First-principles data

Compound, Symmetry, Method, Strength of the strongest infrared line [km/mol per formula unit], Strength per volume of all the infrared lines [km/mol per Å³], Share of the strongest infrared line in the strength of all [%], "Highest vibration at Γ, without the longitudinal shift [cm⁻¹]", experiment
orthorhombic thulium cobaltite, -, r2SCAN+U, 569, 70.01, 16, 686, -
Mn3WO6, R-3, DFT-r2SCAN, 2312, 97.94, 20, 783, -
Cu5Na2Si4O14, "P-1, #2", r2SCAN+U, 2296, 52.20, 15, 1030, -
Cr2TeO6, "P42/mnm, #136", DFT-r2SCAN, 2499, 78.45, 34, 779, -
NaDyCu6O8, Pm-3, r2SCAN+U, 3708, 42.54, 51, 577, -
Cu5Li2Si4O14, "P-1, #2", r2SCAN+U, 2169, 59.74, 13, 1015, -
CuLa4LiO8, "Cmmm, #65", DFT-r2SCAN, 2302, 61.80, 20, 701, "La2Li0.5Cu0.5O4 (alloy, I4/mmm): highest zone-centre phonon = 710 cm⁻¹ (infrared transmission of powder in KBr)"